| crystal | symmetry | system | functional | remark | result | observed |
|---|---|---|---|---|---|---|
| Rb₂WF₄Cl₂ | C2/m | (010)-oriented surface, 9.2 Å thick | HSE | - | computed Eg 0.26 eV | - |
| B2 CoFe | Pm-3m | - | GGA-PBEsol | - | DOS near EF (about ±0.4 eV) 0.875 states/eV per atom; spin polarization near the Fermi level -64.44 %; maximum atom-resolved spin moment 2.750 μB | ordered moment = 2.9 μB (for Fe) |
| Cs₂KRbAs₆ | Fmm2 | - | r²SCAN | - | ΔHf -0.57 eV atom⁻¹ | - |
| Cd₂HgZn₃Se₆ | P3m1 | - | mBEEF | doubtful: it includes the strain energy of another functional's geometry | ΔHf -0.60 eV atom⁻¹ | - |
| Cd₂HgS₃ | Cm | neutral cadmium vacancy defect (site 2 of 4), 36-atom supercell, elemental reference states | MACE-MPA-0 (machine-learned potential) | - | defect formation energy 2.69 eV | - |
| CdAlSbSe | R3m | (11-20) surface, 6.5 Å film | HSE | - | computed Eg 1.58 eV | - |
| GeSiN2O | Pmm2 | S substituting for N (next to 1 Ge and 2 Si), 1 in 16 | HSE | - | computed widest band gap in the vicinity of the Fermi level 2.041 eV; computed energy of the lowest unoccupied state relative to the highest occupied state 2.041 eV; net spin magnetization integrated over the cell 1 μB; maximum atom-resolved spin moment 0.151 μB | - |
| La5GaTe8 | I-4 | - | LMBJ | - | computed widest band gap in the vicinity of the Fermi level 1.091 eV; computed energy of the lowest unoccupied state relative to the highest occupied state 1.091 eV | - |
| In₃NAsSb | Cm | neutral indium vacancy defect (site 2 of 3), 36-atom supercell, elemental reference states | GGA-PBEsol | - | defect formation energy 1.54 eV | - |
| PbZrO₃ | Pbam | phosphorus-for-oxygen substitution (site 5 of 5), substitution level 1/24 | r²SCAN | - | computed widest band gap in the vicinity of the Fermi level 1.209 eV; computed energy of the lowest unoccupied state relative to the highest occupied state 0.503 eV | - |
| K₂N₂O₅ | P1 | neutral oxygen vacancy defect (site 5 of 5), simulation box of 54 atoms | BLYP+D3 | - | net spin magnetization integrated over the cell 2 μB; maximum atom-resolved spin moment 1.195 μB | - |
| AlAs | P4₂/mnm | antimony-for-arsenic substitution, substitution level 1/16 | optB88-vdW | doubtful: it includes the strain energy of another functional's geometry | energy of substitution 0.87 eV | - |
| SiSbTe₃ | R-3 | sheet, thickness of 4 layers | r2SCAN+D3(BJ) | - | computed Eg 0.83 eV | bulk SiSbTe3 (R-3): band gap = 0.6 eV (powder, optical absorption edge) |
| TaNb₈ | - | (100) film, ~10 Å thick | GGA-PBEsol | - | DOS near EF (about ±0.2 eV) 0.954 states/eV per atom | - |
| La₂Pd₃AuP₄ | P-4m2 | neutral gold-on-palladium antisite (4-fold site), simulation box of 40 atoms | HISS | - | DOS near EF (about ±0.4 eV) 0.244 states/eV per atom | - |
| Fe₂RuIr₈ | C2/m | - | DFT-LDA | not the ground state | DOS near EF (about ±0.4 eV) 1.001 states/eV per atom; spin polarization near the Fermi level -3.23 %; maximum atom-resolved spin moment 2.182 μB | - |
| Ti₂FePtSb₂ | I-42d | (110)-oriented surface, 4.3 Å thick | GGA-PBEsol | - | surface formation energy 1.66 J/m^2 | - |
| PdN₂O₆ | - | neutral oxygen vacancy defect (site 1 of 3) in a sheet, simulation box of 36 atoms | HISS | doubtful | electron affinity 4.41 eV | - |
| Mg2Zn3SSe4 | R3m | - | r2SCAN+SOC | - | effective mass of electrons 0.18 m_e | - |
| BaMg4Ge3 | P4/mmm | neutral Ge interstitial, 32-atom cell | r²SCAN | - | DOS near EF (about ±0.4 eV) 0.185 states/eV per atom | - |
| cubic CaSiO₃ perovskite | - | cerium-for-calcium substitution, substitution level 1/8 | GGA-PBEsol | - | cell length a 3.604 angstrom; average bond length at the dopant site (12 nearest neighbors) 2.562 angstrom; change in average atomic volume 2.821 % | - |
| ZnHf₂O₅ | Cmcm | - | r²SCAN | doubtful | mh* (harmonic average over directions) 2.751 m_e | - |
| VB | Pnma | - | GGA-PBEsol | - | DOS near EF (about ±0.2 eV) 0.276 states/eV per atom | - |
| La₂IrPd | Fm-3m | (110)-oriented surface, 10.1 Å thick | HSE | doubtful | DOS near EF (about ±0.2 eV) 0.499 states/eV per atom | - |